DFT results

Calculations on trigonal ordered Mg$_{0.8}$Cd$_{0.2}$Se (space group No. 156) (temperature: 300, mass of: Cd, mass: 24.3) with Boltzmann equation in r2SCAN, with Cd's mass set to 24.3 yield a four-phonon scattering fraction for heat-carrying modes at room temperature from the Boltzmann transport equation with r2SCAN and an altered atomic mass for one element of 18.3 %, a κ-weighted median phonon MFP at room temperature with mass substitution on one element (Boltzmann transport, r2SCAN meta-GGA) of 82.8 nm, a r2SCAN phonon thermal conductivity in the a direction at room temperature from Boltzmann transport theory with one element's mass artificially altered of 15.13 W m⁻¹ K⁻¹, a b-axis lattice thermal conductivity at room temperature (BTE, r2SCAN) with the atomic mass of one element changed of 15.13 W m⁻¹ K⁻¹ and a κ$_L$ along c at room temperature (r2SCAN BTE, mass of one atomic species changed) of 11.45 W m⁻¹ K⁻¹. With r2SCAN, we obtain for tetragonal CaLa$_4$N$_4$ (space group No. 87) a computed energy band gap of 0.0 eV. Calculations on a (111)-oriented tetragonal NdNiPt$_2$Si surface (space group No. 99) (spin polarisation off) with r2SCAN yield a surface energy per unit area of 1.4 J/m². Calculations on triclinic BaSrLaBiO$_6$ (space group No. 2) with G0W0 with spin-orbit coupling yield a computed energy band gap of 4.0 eV. Calculations on rhombohedral Ba$_3$Er$_4$O$_9$ (space group No. 155) with r2SCANh yield a calculated density of 7.72 g/cm³ and a formation energy with respect to competing phases of 11 meV atom⁻¹. With HSE06, we obtain for half-Heusler LiMgBi (space group No. 216) a computed energy band gap of 1.1 eV. As measured, LiMgBi (F-43m) has a band gap of 0.4 eV (antifluorite type). Calculations on cubic La$_6$In$_2$O (space group No. 225) with anisotropic Eliashberg theory in PBEsol yield a superconducting transition temperature from anisotropic Eliashberg theory of 6.6 K. With HSE06, we obtain for monoclinic TmAgW$_2$O$_8$ (space group No. 12) (remark: 4f levels left out) a computed energy band gap of 4.5 eV. With Boltzmann equation in r2SCAN, we obtain for MgBe2Se3 (space group Cmc21) (temperature: 300, grain: 20) an average lattice thermal conductivity at room temperature from the Boltzmann transport equation with r2SCAN of 20.29 W m⁻¹ K⁻¹, a lowest principal lattice thermal conductivity at room temperature from the phonon Boltzmann equation with r2SCAN force constants of 18.12 W m⁻¹ K⁻¹, a highest-to-lowest directional ratio of lattice thermal conductivity κ$_l$ at room temperature obtained by solving the BTE with r2SCAN force constants of 1.20, a mean fractional phonon linewidth at room temperature from r²SCAN Boltzmann transport calculations of 0.60 %, a fraction of the phonon thermal conductivity carried by interband tunneling at room temperature (r2SCAN BTE) of 0.67 % and an isotropically averaged lattice contribution to the thermal conductivity for a crystallite size of 20 nm at room temperature (DFT, r2SCAN) of 4.15 W m⁻¹ K⁻¹. Calculations on orthorhombic CuAlSeS (space group No. 24) with r2SCANh, of the electrons alone, at long wavelengths yield a double refraction of 0.010 and a real part of the refractive index of 2.440. Calculations on MnOs (space group P-6m2) with r2SCAN yield a cell volume per atom of 14 Å^3/atom. With r2SCAN, we obtain for monoclinic YCuTe$_2$ (space group No. 10) a modulus of rigidity (G) of 22 GPa and an elastic modulus of 57 GPa. Calculations on a (110)-oriented monoclinic Li$_3$Mg$_8$Ag surface (space group No. 12) with r2SCAN yield a surface energy per unit area of 0.8 J/m². Calculations on monoclinic ZnGeAsP (space group No. 9) with r2SCAN yield a calculated density of 4.79 g/cm³, a formation energy with respect to competing phases of 3 meV atom⁻¹ and a cohesion energy of 3.16 eV/atom. Calculations on a (110)-oriented orthorhombic NiIr$_2$ surface (space group No. 71) (spin polarisation off) with r2SCAN yield a surface energy per unit area of 2.3 J/m². With r2SCAN, we obtain for monoclinic Zn$_2$Al$_2$S$_5$ (space group No. 4) a cell volume per atom of 21 Å^3/atom. With Boltzmann equation in the hybrid HSE06, we obtain for zircon terbium vanadate (temperature: 300) a mean phonon thermal conductivity at room temperature from Boltzmann transport with the HSE06 hybrid functional of 7.86 W m⁻¹ K⁻¹, a HSE06 Boltzmann-transport lattice thermal conductivity κ$_l$ along the poorest-conducting direction at room temperature of 7.16 W m⁻¹ K⁻¹, a ratio of κ$_L$ along the most conductive direction to that along the least conductive at room temperature (Boltzmann transport, HSE06) of 1.29, a phonon ⟨Γ/ω⟩ at room temperature (HSE06, BTE) of 2.00 % and a relative coherence contribution to the lattice thermal conductivity at room temperature (BTE, HSE06) of 5.00 %. Calculations on tetragonal W$_2$CuAl$_5$ (space group No. 123) with r2SCAN yield a calculated density of 8.10 g/cm³, a formation energy with respect to competing phases of 30 meV atom⁻¹ and a density of states at the Fermi level of 0.09 per eV per atom. With r2SCAN, we obtain for Mg2Au (space group P4/mmm) a phonon-limited electrical resistivity at room temperature in the lowest-resistivity direction of 7.22 μΩ·cm. With Boltzmann equation in the hybrid HSE06, we obtain for triclinic Ag$_3$V$_2$O$_8$ (space group No. 2) (remark: without scattering by spins, k-mesh untested) a ratio of κ$_L$ along the most conductive direction to that along the least conductive at room temperature (Boltzmann transport, HSE06) of 4.87, a HSE06 Boltzmann-transport lattice thermal conductivity κ$_l$ along the poorest-conducting direction at room temperature of 1.34 W m⁻¹ K⁻¹ and a HSE06 lattice thermal conductivity κ$_{lat}$ at room temperature, averaged over x, y and z of 4.56 W m⁻¹ K⁻¹. Calculations on tetragonal Hf$_4$TiN$_4$ (space group No. 87) with r2SCAN (remark: the magnetic order is undecided) yield a maximum on-site magnetic moment of 0.17 Bohr magnetons, a volume magnetization μ$_{0M}$ of 0.04 T, an abs(P(E$_F$)) of 21 % and a magnetic energy difference ΔE = E$_{other}$ − E$_{FM}$ (lowest-energy other order) of 0.0 meV per magnetic atom. Calculations on the (121) surface of Li2MgGeTe4 (space group I-4) with r2SCAN+rVV10 yield a surface energy per unit area of 0.5 J/m². Calculations on monoclinic Hf$_2$Nb$_2$C$_3$ (space group No. 12) with r2SCAN yield a modulus of rigidity (G) of 146 GPa and an elastic modulus of 359 GPa. With HSE06, with r2SCAN's spin-orbit correction, we obtain for La3Al5O12 (space group Ia-3d) a computed photodiode band gap of 5.23 eV. Calculations on hexagonal KBaSb (space group No. 189) with r2SCAN+rVV10 yield a calculated density of 4.11 g/cm³, a formation energy with respect to competing phases of 60 meV atom⁻¹ and a cohesion energy of 2.95 eV/atom. With r2SCAN+rVV10, we obtain for La3ZrO (space group Pm-3m) a formation energy of -1.2 eV/atom. Calculations on cristobalite-type BAsO4 (space group I-4) with AMSET without the carriers' screening of phonons (r2SCAN's bands fitted to HSE06's, with spin-orbit coupling) yield a Fröhlich scattering fraction for electrons in the impurity-free crystal at 900 K of 94 %, an AMSET n-type PF_best/PF_worst at 900 K and the optimal doping for the best axis of 1.1, an n-type PF_max at 900 K (AMSET, best axis) of 2.4 μW/(cm K²), an electrical conductivity at an electron concentration of 10¹⁹ cm⁻³ and 900 K (AMSET) of 9 S/cm and an electron mobility at n = 10¹⁹ cm⁻³ and 900 K (AMSET) of 6 cm2/V·s. With r2SCAN, we obtain for tetragonal ErNiRh$_2$B (space group No. 123) (remark: 4f moments left out) a net spin moment of 0.0 μB/atom. With r2SCAN+rVV10, we obtain for the (010) surface of Cu2ZnSiTe2Se2 (space group Fmm2) a surface energy per unit area of 0.6 J/m². With r2SCAN, we obtain for orthorhombic AcPt$_2$In$_4$ (space group No. 62) a cell volume per atom of 23 Å^3/atom. With HSE06, we obtain for Gd4O4Se3 (space group Cm) a computed energy band gap of 1.7 eV. In the lab, Gd4O4Se3 (C2/m) shows a band gap of 1.46 eV (powder, diffuse reflectance). Calculations on Ag10Si4O13 (space group P-1) with r2SCAN+D4 yield a net spin moment of 0.0 μB/atom.